trigonal ordered Sr0.5Ca0.5Be2As2 in #164 by the study of doping limits (r²SCAN+rVV10, against HSE06's band edges) → Fermi-level limit for hole doping, measured upward from the top of the valence band -1.08 eV, depth of the n-type pinning level below the bottom of the conduction band 0.10 eV
monoclinic Ca2(H2PO4)(PO4) in #5 by r2SCAN → volume 10.7 Å^3/atom [measured: Ca2(H2PO4)(PO4) (P1): volume 11.05 Å³/atom (diffraction)]
orthorhombic SrLaGe in #62 by r2SCAN → formation energy per atom -0.62 eV/atom
Si: silicon with 1 N and 2 S added, and 4 Si removed, in charge state +1, structure 9a4895 by r2SCAN → E − E_initial -1.82 eV
zircon-type ZrSiO4, gap: HSE06, wavelength: 193, thickness: 500 by an independent-particle absorption spectrum (r²SCAN, shifted to HSE06's gap) → constringence 51.5
orthorhombic dicesium trisulfide in #36 by r²SCAN+rVV10 → net magnetic moment μ 0.00 μB/atom
rhombohedral LuInSe2 in #166 by r²SCAN+rVV10 → volumetric mass density 6.91 g/cc, formation energy ΔEcp relative to the most competing phases 38 meV atom⁻¹, cohesive energy 4.59 eV/atom
AcSb in Fm-3m by PBE → volumetric mass density 7.40 g/cc, cohesive energy 4.41 eV/atom, N(EF) 0.08 per eV per atom
Tb2HfN2S2 in Cmce by r2SCAN → formation energy per atom -2.13 eV/atom
monoclinic cobalt diphosphide in #14 by r2SCAN → net magnetic moment μ 0.00 μB/atom
orthorhombic MgPdAs in #62 by PBE → volumetric mass density 6.44 g/cc, formation energy ΔEcp relative to the most competing phases 15 meV atom⁻¹, cohesive energy 3.26 eV/atom, N(EF) 0.40 per eV per atom
HF/trifluoroacetic acid at 250 °C and 2000 Pa by B3LYP-D3(BJ) saddle energies with OrbMol vibrations in Eyring rates (remark: the pressure is the additive's, beside 1,000 Pa of HF) → relative contribution of the additive-assisted pathway to the total nitride etch rate 0.89, log10 etch rate (nitride, nm/min) -1.94, base-10 logarithm of the selectivity for nitride 3.75
ZnTe, doped with 10^18.06 cm⁻³ As, grown at 1000 °C with anion share 0.48 and 10^−1 bar of hydrogen, annealed at 500 °C by VASP (PBEsol with hybrid band edges) (remark: in holes, at the solubility limit) → log10 doping limit (cm⁻³) 19.26
triclinic HgGa2SeS3 in #1 by HSE06+D3 → formation energy per atom -0.67 eV/atom
(100) cubic terbium monotelluride surface in #225 by RPBE → non-dissociative NH3 adsorption energy with the RPBE functional -0.58 eV
tetragonal CuIn5Se8 in #111 by r²SCAN+rVV10 → volume 27.5 Å^3/atom